Formula, Space group, System, expt., Method, Calculated Eg (direct) [eV]
CsAuTe, -, "thin film exposing the (001) face, ≈14 Å thick, Cs → Rb substitution at the outermost Cs sites", -, HSE06 hybrid DFT, 1.835
ordered W₀.₅Mo₀.₅S₀.₅Te₁.₅, #11, "freestanding sheet, number of layers: 2", -, r2SCAN+rVV10, 1.224
MgZn₂O₃, #164, -, "MgZn2O3 (alloy, P63mc): band gap 3.99 eV (film, optical transmission)", HSE06 hybrid DFT, 3.735
Ga₂GeO₅, #63, -, -, HSE06 hybrid DFT, 4.786
GeSb₂Te₄ (GST124), #55, -, -, HSE06 hybrid DFT, 0.533
CsAgCl₂, -, "thin film exposing the (001) face, with a thickness of about 11 Å", -, HSE06@PBE, 4.304
CaPbO₃ (calcium metaplumbate), #62, "(100) face, d_slab = 8.9 Å", -, HSE06 hybrid DFT, 1.818
CsSnSbBr₆, #149, "(112̄0) face, d_slab = 3.7 Å", -, HSE06 hybrid DFT, 2.973